Computed values

At the DFT-HSE06 level, Ag1 N1 O3 (R-3c, rhombohedral) shows a calculated minimum direct energy gap of 3.88 eV, a D_calc of 4.04 g/cc and a signed distance to the hull of all other phases (positive above) of -104 meV atom⁻¹. In experiments on Ag1 N1 O3 (Pbca), the density is 4.352 g/cm³ (292 K).
At the DFT-HSE06 level, Cu1 In1 S1 Se1 (I2_12_12_1, orthorhombic) shows a calculated electronic band gap of 1.0 eV. In the lab, Cu1 In1 S1 Se1 (alloy, I-42d) shows a band gap of 1.2 eV.
At the DFT-r2SCAN level, Ga1 S2 Sc4(130) surface (Cmcm, orthorhombic) shows a surface energy per unit area of 0.9 J m-2.
According to r2SCAN+rVV10, Mn3 Se6 Si2 (P-31c, trigonal) has a bulk modulus B0 of 50 GPa.
At the r2SCAN+rVV10 level, the (100) surface of rock-salt InSb (Fm-3m) shows an E_vac − EF of 4.5 eV. As measured, InSb (F-43m) has a work function of 4.77 eV (300 K, photoelectric emission).
At the band alignment (HSE06, as a correction to r2SCAN+U+rVV10) level, orthoferrite TbFeO3(100) surface (remark: about 0.7 eV less on a face of like energy; 4f levels left out) shows an Ev(CdTe) − Ev (HSE06, lowest-energy facet) of 1.13 eV.
According to DFT-HSE06, Cd3MnTe4 (Pmm2) has a calculated electronic band gap of 2.0 eV.
According to DFT-r2SCAN, Ba3 Bi2 Se6 (C2/m, monoclinic) has an average volume per atom of 34 Å³ per atom.
At the DFT-r2SCAN level, Fe3 Ga1 Si2 (P2_12_12_1, orthorhombic) shows a magnetic moment of 0.7 μB/atom.
At the DFT-r2SCAN level, Ag1 In2(110) surface (Fm-3m, cubic) shows a surface energy per unit area of 0.6 J m-2.
According to r2SCAN+rVV10, Cr1 Se3 Si1 (R-3, rhombohedral) has a D_calc of 4.77 g/cc, a signed distance to the hull of all other phases (positive above) of -26 meV atom⁻¹ and a cohesive energy of 4.00 eV per atom.
According to DFT-r2SCAN, Hf1 O32 Sn16 Ti7 (I222, orthorhombic) has a magnetic moment of 0.0 μB/atom.